Simulation summary

tetragonal TaScSn₂O₆ (space group P4/mmm) | PBEsol (remark: doubtful) | directional harmonic mean hole mass ⟨1/m_h*⟩⁻¹: 0.414 m_0
hexagonal PdMoGe (space group P6̄2m) | RPBE | DOS near E_F (about ±0.2 eV): 0.870 states/eV per atom
epsilon-iron monosilicide (space group P2₁3) | SevenNet-l3i5 (machine-learned potential) | longitudinal wave speed c_L in a polycrystal: 6.641 km/s | transverse wave speed c_T in a polycrystalline solid: 3.297 km/s | elastic Debye temperature θ_D: 495.1 K; vs expt.: Debye temperature = 690 K (from elastic constants, ultrasonic elastic constants)
monoclinic K₂SbNbO₆ (space group Pm) | PBEsol (remark: doubtful: it relaxed to a cell whose proportions differ from the given one's by over 8%) | theoretical band gap: 0.62 eV
ilmenite-type MgGeO3 (space group R-3) | PBEsol | D_calc: 4.914 g/cc | mean distance to the closest neighbouring atom: 1.903 Å | a-axis lattice constant: 4.963 Å | c-axis length: 13.77 Å | average of the 6 shortest interatomic distances from the Mg site: 2.102 Å; vs expt.: density = 4.97 g/cm³ (ilmenite), a = 4.937, c = 13.741 Å (298 K, X-ray powder diffraction)
SiGe (space group Cm) | PBEsol | theoretical lowest direct bandgap: 0.563 eV
In5GaTe2Se4, sheet | LAK (remark: doubtful) | ionisation energy: 5.78 eV
Cu4SnP4 (space group P-43m) | PBE | ΔH_f: 0.10 eV/atom
HoB2 (space group P6/mmm), -2% biaxial strain in the (0001) plane | MACE-MPA-0 (machine-learned potential) | atomic volume: 11.3 Å³/atom; vs expt.: unstrained HoB2 (P6/mmm): volume = 11.85 Å³/atom (diffraction)
orthorhombic InAg₂ (space group Pmm2), -1.2% biaxial strain parallel to (100) | PBE | a-axis lattice constant: 3.171 Å | length of lattice vector b: 4.752 Å | c-axis length: 15.92 Å | D_calc: 9.153 g/cc | mean distance to the closest neighbouring atom: 2.936 Å | minimum first-shell distance around In: 2.902 Å
orthorhombic AuCoC₂ (space group Amm2) | PBE | ΔH_f: 0.93 eV/atom
rhombohedral Ga₂SeTe₂ (space group R3̄m), at the lattice parameters of Sb₂SeTe₂ | rev-vdW-DF2 | mean distance to the closest neighbouring atom: 2.829 Å | average of the 6 shortest interatomic distances from the Ga site: 2.892 Å